DFT results

| crystal | symmetry | case | measured | functional | remark | result |
|---|---|---|---|---|---|---|
| tetragonal Ga$_2$GeBi | I$\bar{4}$2d | - | - | DFT-PBEsol | - | density of states within about 0.2 eV of the Fermi level 0.493 states/eV per atom; shear modulus (Hill average) 6.72 GPa; Young's modulus (Hill average) 19.29 GPa; elastic constant C11 52.25 GPa; elastic constant C12 46.84 GPa; elastic constant C13 47.15 GPa |
| trigonal KLiPdCl$_6$ | P312 | - | - | DFT-PBEsol | doubtful | electron effective mass 5.97 electron masses |
| orthorhombic Ti$_2$PtSiGe | Pmc2$_1$ | - | - | GAM | - | formation energy -0.81 eV per atom |
| tetragonal Rh$_3$NiZn$_4$ | P4/mmm | - | - | hybrid DFT (HSE06) | - | formation energy -0.48 eV per atom |
| orthorhombic ZrAuInSn | Pmmm | neutral zirconium-on-gold antisite defect, 32-atom simulation cell, with respect to the elemental phases | - | DFT-PBEsol | - | formation energy 0.58 eV |
| orthorhombic AlSiP$_3$ | Pnma | - | volume 17.61 Å³/atom (diffraction) | PET-OMAD-S (machine-learned potential) | - | volume 17.5 Å³ per atom |
| tetragonal La$_5$Cu$_4$Zn | P4/mmm | - | - | DFT (r2SCAN) | - | density of states within about 0.2 eV of the Fermi level 0.857 states/eV per atom |
| CuAu-type NbIr | - | scandium atom occupying an iridium lattice site, 1/16 substitution | - | PET-OMAD-S (machine-learned potential) | - | substitution energy 1.24 eV |
| rhombohedral Au$_2$CuZn$_4$ | R$\bar{3}$m | neutral copper-site vacancy, supercell size: 28 atoms | - | DFT-PBEsol | doubtful | density of states within about 0.4 eV of the Fermi level 0.258 states/eV per atom |
| SrNi2Ge | P63/mmc | - | - | HSE12s | - | density of states within about 0.4 eV of the Fermi level 0.440 states/eV per atom |
| hexagonal CrIr$_2$ | P$\bar{6}$2m | neutral iridium-site vacancy (13-fold site), supercell size: 27 atoms | - | r2SCAN+rVV10 | - | density of states within about 0.4 eV of the Fermi level 0.937 states/eV per atom |
| hexagonal Mn$_5$Ni | P$\bar{6}$2m | - | - | MACE-MPA-0 (machine-learned potential) | - | volume 11.1 Å³ per atom |
| orthorhombic Mn$_6$Co$_5$Pt | Immm | (001)-oriented surface, 12.1 Å slab | - | DFT-PBEsol | - | density of states within about 0.2 eV of the Fermi level 0.997 states/eV per atom; spin polarisation near the Fermi level 42.08 %; largest spin moment on one atom 3.437 μB |
| orthorhombic Y$_5$SbBi$_4$ | Immm | (100)-oriented surface, 4.4 Å slab | - | DFT-PBEsol | - | surface energy 0.93 J/m² |
| tetragonal Ca$_2$B$_2$SiO$_7$ | P$\bar{4}$2$_1$m | (100)-oriented surface, 7.1 Å slab | - | DFT (r2SCAN) | - | ionization energy 6.08 eV |
| TaNbVGe2 | Pmc21 | - | - | MS0 | - | density of states within about 0.4 eV of the Fermi level 0.566 states/eV per atom |
| L12 NbRu$_3$ | - | tantalum atom occupying a niobium lattice site, 1/8 substitution | - | TM | doubtful: it includes the strain energy of another functional's geometry | substitution energy -0.18 eV |
| rhombohedral Cd$_4$HgSe$_2$Te$_3$ | R3m | (010)-oriented surface, 6.7 Å slab | - | HSEsol | - | ionization energy 5.81 eV |
| trigonal Y$_2$ScN$_3$ | P$\bar{3}$m1 | (11$\bar{2}$0)-oriented surface, 8.4 Å slab | - | SOGGA | doubtful: it includes the strain energy of another functional's geometry | surface energy 2.52 J/m² |
| ferroelectric LiNbO$_3$ | - | aluminum atom occupying a lithium lattice site, 1/8 substitution | - | r2SCAN+rVV10 | - | net spin moment of the cell 2 μB; largest spin moment on one atom 0.265 μB |
| Ni5GeAs2 | Immm | (001) surface, 11.2 Å film | - | DFT (r2SCAN) | - | mean distance to the nearest neighbour 2.367 Å; distance between the film's outermost nuclei 10.21 Å; shortest distance between two atoms 2.325 Å |
| monoclinic Y$_4$N$_2$BrCl$_5$ | Cm | - | - | DFT-PBEsol | - | formation energy -2.21 eV per atom |
| rhombohedral AgCl | R3m | (11$\bar{2}$0)-oriented surface, 8.4 Å slab | AgCl (Fm-3m): electron affinity 3 eV | rev-vdW-DF2 | - | electron affinity 4.97 eV |
| Hf3PTe3 | P21/m | (010) surface, 5.7 Å film | - | DFT-PBEsol | - | surface energy 1.10 J/m² |